Simulation summary

* hexagonal tungsten(IV) selenide in P6_3mc, hexagonal: PET-OMat-S+D3(BJ) (machine-learned potential) V/N 20.0 A^3/atom [experiment: WSe2 (P63/mmc): volume 20.26 Å³/atom (diffraction)]
* InGaAlBAs4 in I-4: rev-vdW-DF2 V/N 22.2 A^3/atom
* AlBNP in Pmc21, +2% biaxial strain in the (001) plane: PBEsol V/N 11.8 A^3/atom
* rhombohedral NaSc2BiO6 in R3, rhombohedral, at 8 GPa: HSE06 V/N 12.0 A^3/atom
* orthorhombic Y2CoNiIn4 in Amm2, orthorhombic: SOGGA11 V/N 22.2 A^3/atom
* tetragonal LaCoIrGe2 in I-4m2, tetragonal: SevenNet-0 (machine-learned potential) V/N 18.5 A^3/atom
* hexagonal vanadium monophosphide in P-6m2, hexagonal: rMS-RPBEl V/N 13.2 A^3/atom [experiment: VP (P63/mmc): volume 13.62 Å³/atom (diffraction)]
* tetragonal Ba3Sn2S7 in I4/mmm, tetragonal: r2SCAN V/N 26.9 A^3/atom [experiment: Ba3Sn2S7 (P21/c): volume 28.70 Å³/atom (diffraction)]
* orthorhombic CsHg2InSe4 in I222, orthorhombic: LDA V/N 30.5 A^3/atom
* trigonal Pb5SnS5Se in P3m1, trigonal, +3.6% biaxial strain in the (0001) plane: r2SCAN V/N 27.6 A^3/atom
* monoclinic bismuth thiobromide in P2_1/m, monoclinic, +0.8% biaxial strain in the (100) plane: HSE06+D3 V/N 31.2 A^3/atom [experiment: unstrained BiSBr (Pnma): volume 26.00 Å³/atom (diffraction)]
* trigonal Ga3AlPAs3 in P3m1, trigonal, +1% biaxial strain in the (0001) plane: r²SCAN+D4 V/N 22.3 A^3/atom
* orthorhombic ScInN2 in Pmmn, orthorhombic, at 4 GPa: PBEsol V/N 11.7 A^3/atom
* orthorhombic NbPdGa in Fmm2, orthorhombic: PET-OMat-S (machine-learned potential) V/N 15.9 A^3/atom
* AsSeBr in P63mc: rev-vdW-DF2 V/N 26.0 A^3/atom
* NbPt in P4/nmm: PET-OMAD-S (machine-learned potential) V/N 16.2 A^3/atom